Simulation summary

compound	symmetry	case	functional	calculated band gap [eV]	expt.
trigonal ZnCd5O6	P31m	-	HSE06	1.23	ZnCd5O6 (alloy, Fm-3m): optical gap 2.88 eV (film, optical absorption)
Be2Zn5S7	R3m	+3% biaxial strain in the (0001) plane	evGW0@r2SCAN	4.05	-
LaCoH6	R-3m	-	r2SCANh	3.19	-
rhombohedral C4Cl3CoO4Si	R3	under 3 GPa pressure	HSE06+D3	5.30	-
tetragonal SmSnO	P4/nmm	at the lattice parameters of LuSnO	WC	0.00	-
hexagonal Ti4GaC2O	P-6m2	-	HSEsol	0.00	-
rhombohedral SmInTeSe	R3m	-	HSE06	0.00	-
orthorhombic potassium tantalum oxide	Pnma	under 3 GPa pressure	SG4	1.96	KTaO3 (Pm-3m) at ambient pressure: band gap 3.6 eV (powder, diffuse reflectance absorption spectroscopy)
monoclinic Mg2PbZnTe4	Pm	-	HSE06	1.29	-
cubic KBaP	F-43m	-2.4% isotropic strain within the (110) plane	rSCAN	1.39	-
HgSe	P63mc	on the lattice of HgS	HSE06	0.00	unstrained HgSe (F-43m): band gap 0.0 eV (zero-gap material)
tetragonal WV4	I4/m	-	HSE06	0.00	-
trigonal NbSn3Se8	P3m1	-	PBEsol+DMFT	0.00	-
orthorhombic Ga3AlPSb3	Pmm2	-	TASK	0.82	-
rhombohedral Al6GaP4As3	R3m	-	HSE06	1.79	-
monoclinic Ca2LaNbO6	C2/m	-	HSE06	4.54	-
α-BaZrP2O8	C2/m	-	r2SCAN0	7.32	-
HfAg3	P4/nmm	on the lattice of TiAg3	HSE06	0.00	-
monoclinic C16H10HgN4S4	C2	-	TASK	3.23	-
tetragonal TiNi2Zn	P4/mmm	-	HSE06	0.00	-
Hf3Co2Li3	P-62m	-	HSE06	0.00	-
trigonal TiRuAl3	P3m1	-	r2SCAN	0.00	-
monoclinic Y6AsP4Bi	C2/m	uniaxial strain ε = +0.8% along [001]	r2SCAN	0.00	-
CdSc2HfO6	P-6m2	-	HSE06	0.00	-
β-indium monoselenide	-	uniaxial strain ε = -1% along [0001]	DD-r2SCANH	1.46	unstrained InSe (P63/mmc): band gap 1.34 eV (12 K, photoluminescence)
monoclinic C2H6Cd	P2_1/c	at the lattice parameters of C2H6Zn	HSE06+D3(BJ)	4.64	-
cubic ordered PbSe0.5Te0.5	Fd-3m	-	HSE06	1.01	PbSe0.5Te0.5 (alloy, Fm-3m): band gap 0.3 eV (300 K, optical gap)
rhombohedral Zr2Ti2Mo3N7	R3m	-	HSE06	0.00	-
La6GeTe3S2	C2/m	-1.2% uniaxial strain along [010]	HSE06	0.00	-
4Hb-tantalum(IV) sulfide	-	+1% isotropic strain within the (0001) plane	rev-vdW-DF2	0.00	-
tetragonal Pd2C	I4/mcm	at the lattice parameters of Pd2B	HSE06	0.00	-
trigonal Pb3HfMn2O9	P-3m1	-	SCAN0	3.46	-